{"formula": "2H-carborundum", "case": "neutral V_C defect, biaxially strained by +1.5% in the (0001) plane, cell of 36 atoms", "xc": "DFT (r2SCAN)", "cell spin magnetic moment [μ_B]": 2, "maximum site-projected spin moment [μ_B]": 0.167}
{"formula": "pyrochlore La2Ti2O7", "sg": "Fd-3m", "case": "Ce substituting for La, 1 in 8", "xc": "DFT (r2SCAN)", "remark": "doubtful: it includes the strain energy of another functional's geometry", "substitution energy [eV]": 0.1}
{"formula": "(111) fluorite-type In2Au surface", "case": "slab thickness = 3.9 Å", "xc": "DFT (LDA)", "remark": "doubtful: it includes the strain energy of another functional's geometry", "surface energy σ [J/m2]": 0.6}
{"formula": "(100) ε-dititanium nitride surface", "sg": "#136", "case": "slab thickness = 7.4 Å", "xc": "PET-MAD-S 1.6 (machine-learned potential)", "surface energy σ [J/m2]": 2.9}
{"formula": "ordered Sn0.5Si1.5Ge3Pb", "sg": "#157", "case": "neutral Pb_Si defect (next to 3 Ge and 1 Pb), relative to the pure elements, supercell of 36 atoms", "xc": "r2SCAN+rVV10", "remark": "doubtful: it includes the strain energy of another functional's geometry", "E_form [eV]": 0.0}
{"formula": "PbSi2Ge3", "sg": "#156", "xc": "DFT (PBE)", "unit-cell parameter a [angstrom]": 4.123, "unit-cell parameter c [angstrom]": 10.36}
{"formula": "(100) Cd3STe2 surface", "sg": "#119", "case": "slab thickness = 4.5 Å", "xc": "DFT (LDA)", "E_vac − E_VBM [eV]": 5.5}
{"formula": "WCoP", "sg": "#62", "xc": "DFT (PBEsol)", "formation enthalpy [eV atom⁻¹]": -0.5}
{"formula": "(100) LaSi2NbO8 surface", "sg": "#119", "case": "slab thickness = 6.9 Å", "xc": "HSEsol", "E_vac − E_CBM [eV]": 4.3}
{"formula": "sillimanite (Al2SiO5)", "case": "neutral V_O defect (next to 3 Al), 32 atoms per supercell", "xc": "HSE06@PBE", "calculated largest energy gap near the Fermi level [eV]": 4.384, "calculated HOMO-LUMO gap [eV]": 4.384, "experiment": "undoped Al2SiO5 (Pnma): band gap = 9.1 eV (single crystal, XPS valence edge plus core-level electron energy loss onset)"}
{"formula": "ordered In0.5Ga0.5P0.5As0.5", "sg": "#156", "xc": "DFT (PBE)", "remark": "doubtful", "C44 [GPa]": 27.42, "ν (Hill average)": 0.282, "longitudinal wave velocity of the polycrystalline aggregate [km/s]": 4.492, "transverse acoustic velocity vT in polycrystalline form [km/s]": 2.475, "Debye temperature from elastic constants [K]": 280.5}
{"formula": "ordered In0.5Ga0.5P", "sg": "#6", "case": "neutral V_Ga defect (site 3 of 3), relative to the pure elements, supercell of 24 atoms", "xc": "MACE-MPA-0 (machine-learned potential)", "E_form [eV]": 2.9}